Formula, Symmetry, Case, Functional, Result, experiment
Hf3Si3N8, C2, -, GLLB-SC, computed band gap 3.58 eV, -
Cu2H2OS, Pm, under uniaxial strain of -2.4% in the [010] direction, GGA-PBE, mean transverse strain 1.117 %, -
ZrTiS4, P3m1, under uniaxial strain of +1.5% in the [11-20] direction, PBE+D3(BJ), mean transverse strain -0.296 %, -
Hg2Zn3S4Se, R3m, on the lattice of Cd2Zn3S4Se, HSE, computed smallest direct gap 1.411 eV, -
tau-MnAl, P4/mmm, -, GGA-PBE, density of states within about 0.2 eV of the Fermi level 0.544 states/eV per atom; mean Fermi velocity 4.595 10⁵ m/s; spin polarisation near the Fermi level -39.39 %; largest spin moment on one atom 2.405 μB; Drude plasma energy (mean over directions) 5.524 eV; Drude plasma energy (in the basal plane) 4.929 eV, "MnAl (τ, P4/mmm): ordered moment 1.94 μB (for Mn)"
Ge2As2Te5, P-3m1, -, LDA, volume 25.8 Å³ per atom, -
Ga2H3P3O9, P63/m, keeping the Sc2H3P3O9 lattice, GGA-PBE, mean distance to the nearest neighbour 1.546 Å; mean distance from the Ga site to its 6 nearest neighbours 2.046 Å, -
Li2O, Fm-3m, "ε_biax = +3.6% in the (001) plane, all other strains zero", GGA-PBE, lowest optical phonon at the zone centre (negative if imaginary) 373.9 cm⁻¹; mean electronic relative permittivity 2.950; long-wavelength refractive index (mean over directions) 1.718; birefringence (extraordinary less ordinary index) 0.006, "unstrained Li2O (Fm-3m): electronic permittivity 2.68 (infrared reflectivity), refractive index 1.64 (at 590 nm)"
MoWTe4, P-6m2, -, rVV10, lowest optical phonon at the zone centre (negative if imaginary) 21.95 cm⁻¹, -
Ni3Hg2Ga, P4/mmm, -, GGA-PBE, lattice constant a 2.986 Å; lattice constant c 9.892 Å; density 12.18 g/cm³; mean distance to the nearest neighbour 2.620 Å; shortest distance from Ga to its first shell of neighbours 2.495 Å; longest distance from Ga to its first shell of neighbours 2.495 Å, -
Mg2GeSiO6, R3, -, SevenNet-0 (machine-learned potential), bulk modulus 176 GPa, -
VMg4N4, P-43m, "ε_biax = +2.4% in the (001) plane, all other strains zero", r2SCAN+rVV10, computed band gap 0.00 eV, -
AlBN2, C2/m, at 1.5 GPa, LDA, volume 9.7 Å³ per atom, -
Cr2SeO5, C2/m, -, PBE+U, formation energy -1.56 eV per atom, -
GaInSc2S6, R3, -, vdW-DF-cx, elastic Debye temperature 328.7 K, -
orthorhombic TiLa2O5, -, ε_biax = -2% in the (010) plane, r2SCAN0, computed band gap 6.32 eV, -